{"compound": "fcc Pd", "system": "at p = 7.5 GPa", "method": "GGA-PBEsol", "average volume per atom [Å3/atom]": 14.0, "observed": "Pd (Fm-3m) at ambient pressure: volume = 14.75 Å³/atom (diffraction)"}
{"compound": "tetragonal AlTaO4", "space_group": "P-4m2", "system": "at p = 6 GPa", "method": "RPBE", "average volume per atom [Å3/atom]": 9.9, "observed": "AlTaO4 (C2/m) at ambient pressure: volume = 11.73 Å³/atom (diffraction)"}
{"compound": "monoclinic Au3Al2GaS6", "space_group": "Cm", "method": "revPBE", "average volume per atom [Å3/atom]": 24.7}
{"compound": "Nb3WMo3", "space_group": "R3m", "system": "+3% biaxial strain in the (0001) plane", "method": "GGA-PBEsol", "average volume per atom [Å3/atom]": 17.3}
{"compound": "cubic InAs", "space_group": "F-43m", "system": "(001) biaxial strain, ε = -1%", "method": "GFN1-xTB (tight binding)", "average volume per atom [Å3/atom]": 28.0, "observed": "unstrained InAs (F-43m): volume = 27.79 Å³/atom (diffraction)"}
{"compound": "hexagonal Ni3AlBi", "space_group": "P-6m2", "method": "GGA-PBE", "average volume per atom [Å3/atom]": 15.5}
{"compound": "tetragonal TaNiIn2", "space_group": "I4/mmm", "method": "SevenNet-l3i5 (machine-learned potential)", "average volume per atom [Å3/atom]": 18.2}
{"compound": "cubic MnAu", "space_group": "Pm-3m", "system": "uniaxially strained by -0.5% along [001]", "method": "LDA", "average volume per atom [Å3/atom]": 15.0}
{"compound": "B3 AlAs", "system": "uniaxially strained by -2.4% along [001]", "method": "PBE+D3(BJ)", "average volume per atom [Å3/atom]": 22.7, "observed": "unstrained AlAs (F-43m): volume = 22.67 Å³/atom (diffraction)"}
{"compound": "tetragonal YScAl2O6", "space_group": "I-42m", "method": "SevenNet-l3i5+D3(BJ) (machine-learned potential)", "average volume per atom [Å3/atom]": 9.7}
{"compound": "ScAlO3", "space_group": "R-3", "system": "at 4.5 GPa", "method": "PET-MAD-S 1.6+D3(BJ) (machine-learned potential)", "average volume per atom [Å3/atom]": 9.8, "observed": "ScAlO3 (Pnma) at ambient pressure: volume = 9.30 Å³/atom (diffraction)"}
{"compound": "hexagonal CoTe", "space_group": "P6_3/mmc", "system": "(0001) biaxial strain, ε = -0.75%", "method": "r²SCAN+SOC", "average volume per atom [Å3/atom]": 17.1}
{"compound": "rhombohedral LaAlO3", "space_group": "R-3", "method": "SevenNet-0 (machine-learned potential)", "average volume per atom [Å3/atom]": 12.7, "observed": "LaAlO3 (Pm-3m): volume = 11.11 Å³/atom (diffraction)"}
{"compound": "rhombohedral NaBiTi2O6", "space_group": "R3", "method": "r²SCAN", "average volume per atom [Å3/atom]": 11.7}
{"compound": "MoP", "space_group": "P63/mmc", "system": "at 10 GPa", "method": "r²SCAN", "average volume per atom [Å3/atom]": 13.9, "observed": "MoP (P-6m2) at ambient pressure: volume = 14.35 Å³/atom (diffraction)"}
{"compound": "hexagonal MnBi", "space_group": "P6_3/mmc", "system": "NSP calculation", "method": "GGA-PBE", "average volume per atom [Å3/atom]": 19.6, "observed": "MnBi (P63/mmc): volume = 24.50 Å³/atom (diffraction)"}